rigid-ion Morse (force field) predicts that scandium aluminate (R3c, #161) has an elastic constant C44 of 95.61 GPa, a Poisson's ratio (Hill average) of 0.285, a longitudinal speed of sound in a polycrystal of 9.434 km/s, a transverse speed of sound in a polycrystal of 5.173 km/s and an elastic Debye temperature of 796.0 K. Experiment gives ScAlO3 (Pnma) a longitudinal speed of sound of 9.25 km/s (polycrystal, bulk density 4.15 g/cm3) and a transverse speed of sound of 4.86 km/s (polycrystal, bulk density 4.15 g/cm3).
r²SCAN+rVV10 predicts that cerium hexaboride (Pm-3m, #221) has a density of states within about 0.4 eV of the Fermi level of 0.623 states/eV per atom and a largest spin moment on one atom of 0.728 μB. Experiment gives CeB6 (Pm-3m) an ordered moment of 0.7 μB (CaB6 type, for Ce, 1.3 K).
PET-OMAD-S (machine-learned potential) gives the ordered Ge<sub>0.25</sub>Si<sub>0.75</sub>(100) surface (Fmm2, #42) (H-terminated 7.8 Å slab) a surface energy relative to the bulk and H2 molecules of 0.202 J/m².
HSE06 predicts that FeTeS (Pmn2<sub>1</sub>, #31) has a calculated band gap of 1.36 eV.
WC gives the titanium monosilicide(100) surface (Cmmm, #65) (film thickness 9.1 Å) a work function of 3.67 eV.
LDA gives a freestanding sheet of BiSbTe<sub>3</sub> (R3m, #160) (2 layers thick) a calculated band gap of 0.49 eV.
r2SCAN gives a neutral Sc vacancy (site 2 of 2) in YScInN3 (P3m1) (36-atom cell) (remark: doubtful: the moment doesn't fit the electron count, so bands are partly filled on this k-mesh) a net spin moment of the cell of 2.419 μB and a largest spin moment on one atom of 0.319 μB.
LDA gives the ThCr2Si2-type SrCo<sub>2</sub>P<sub>2</sub>(101) surface (I4/mmm, #139) (film thickness 10.6 Å) (remark: doubtful: it includes the strain energy of another functional's geometry) a surface energy of 1.41 J/m2.
LDA predicts that S substituting for B in Li3Zr2Ir3B (R3m) (1 in 4) has a density of states within about 0.4 eV of the Fermi level of 0.498 states/eV per atom.
r2SCAN gives neutral antisite B on the P sublattice in B<sub>2</sub>NP (R3m, #160) (simulation box of 52 atoms) a calculated widest gap near the Fermi level of 0.206 eV and a calculated gap between filled and empty levels of 0.000 eV.
PBE predicts that the HfZr<sub>2</sub>N<sub>3</sub>(110) surface (I4/mmm, #139) (film thickness 9.1 Å) has a work function of 1.85 eV.
PBE+D3 predicts that a neutral In vacancy defect (site 1 of 2) in In<sub>2</sub>GaSb<sub>3</sub> (P3m1, #156) (24-site supercell, all Δμ = 0 relative to the elemental phases) (remark: doubtful: it includes the strain energy of another functional's geometry) has a formation energy of 1.96 eV.
LDA predicts that a freestanding sheet of molysite (ferric chloride) (3 layers thick) (remark: not the ground state) has a magnetic moment of 1.21 μB/atom.
HSE06 gives the hexagonal indium nitride(10-10) surface (film thickness 6.1 Å) an electron affinity of 4.38 eV. In experiments on InN (P63mc), the electron affinity is 5.7 eV.
PBEsol gives the WCu(110) surface (P4/mmm, #123) (film thickness 7.5 Å) a density of states within about 0.2 eV of the Fermi level of 0.772 states/eV per atom.
PBE predicts that the beta-platinum(II) iodide(010) surface (film thickness 12.8 Å) (remark: doubtful: it includes the strain energy of another functional's geometry) has a surface energy of 0.39 J/m2.
PBEsol predicts that an Al-on-Si substitution (site 3 of 4) in Pt<sub>3</sub>PdSi<sub>4</sub> (Pm, #6) (1 of 16 replaced) has a density of states within about 0.4 eV of the Fermi level of 0.233 states/eV per atom.
PBE gives the ordered In<sub>0.5</sub>Ga<sub>0.5</sub>P<sub>0.5</sub>Sb<sub>0.5</sub>(11-20) surface (R3m, #160) (film thickness 6.4 Å) an electron affinity of 4.65 eV.
PBE gives the L10 NiFe(110) surface (film thickness 8.9 Å) a density of states within about 0.2 eV of the Fermi level of 0.884 states/eV per atom, a spin polarisation near the Fermi level of -66.84 % and a largest spin moment on one atom of 2.948 μB.
HSE06@PBE gives a N-on-O substitution (site 7 of 8) in ordered ZrMo<sub>0.5</sub>W<sub>0.5</sub>O<sub>5</sub> (Cm, #8) (5% N doping) a calculated widest gap near the Fermi level of 1.803 eV, a calculated gap between filled and empty levels of 1.803 eV, a net spin moment of the cell of 1 μB and a largest spin moment on one atom of 0.220 μB.
PBE predicts that a S-on-Cl substitution in a sheet of yttrium monochloride (25% S doping) has a density of states within about 0.4 eV of the Fermi level of 0.967 states/eV per atom.
MACE-MPA-0 (machine-learned potential) gives the SnMgO<sub>2</sub>(010) surface (P2<sub>1</sub>/m, #11) (film thickness 5.3 Å) a surface energy of 0.74 J/m2.
r²SCAN+D4 predicts that a freestanding sheet of Sb<sub>3</sub>GaSe<sub>4</sub>Te<sub>2</sub> (Cm, #8) (1-layer) (remark: doubtful: it includes the strain energy of another functional's geometry) has a formation energy of -0.21 eV/atom.
PBEsol predicts that the LiAg<sub>2</sub>(001) surface (P2/m, #10) (film thickness 13.8 Å) has a work function of 4.06 eV.
PBE gives P substituting for Si in Si4C3Ge (I-42m) (1 in 16) a substitution energy of 0.93 eV.
r2SCAN gives neutral antisite Se on the Te sublattice (next to 1 Ti and 2 Zr) in a sheet of ordered Zr<sub>0.5</sub>Ti<sub>0.5</sub>SeTe (36-site supercell, all Δμ = 0 relative to the elemental phases) (remark: doubtful: it includes the strain energy of another functional's geometry) a formation energy of -0.73 eV.
r2SCAN gives the NiAs-type chromium monotelluride(11-20) surface (film thickness 8.1 Å) (remark: doubtful: it includes the strain energy of another functional's geometry) a surface energy of 0.44 J/m2.
PBEsol gives a P-on-C substitution in Ag<sub>2</sub>Mg<sub>2</sub>CO (R3m, #160) (-0.8% biaxial strain in the (0001) plane (indexed on the ordered cell), 1 in 4) a lattice constant a of 3.186 Å, a lattice constant c of 30.81 Å, a mean distance from the doped site to its 6 nearest neighbours of 2.473 Å and a change in volume per atom of 2.372 %.
optB88-vdW gives a freestanding sheet of lead(II) sulfide a calculated band gap of 1.81 eV.
PBE gives the ordered Si<sub>0.25</sub>Ge<sub>0.75</sub>(11-20) surface (P3m1, #156) (H-terminated 8.0 Å slab) a distance between the film's outermost nuclei other than H of 6.006 Å and a shortest distance between two atoms other than H of 2.414 Å.
LDA predicts that a freestanding sheet of CdTeMoO<sub>6</sub> (P-42<sub>1</sub>m, #113) (1-layer) has a calculated smallest direct gap of 3.134 eV. In the lab, bulk CdTeMoO6 (tetragonal, P-421m) shows a band gap of 3.59 eV.
mBJ predicts that GaAlO<sub>3</sub> (Cm, #8) has a calculated widest gap near the Fermi level of 5.316 eV and a calculated gap between filled and empty levels of 5.316 eV. In the lab, GaAlO3 (alloy, R-3c) shows a band gap of 6.45 eV (film, XPS energy-loss onset).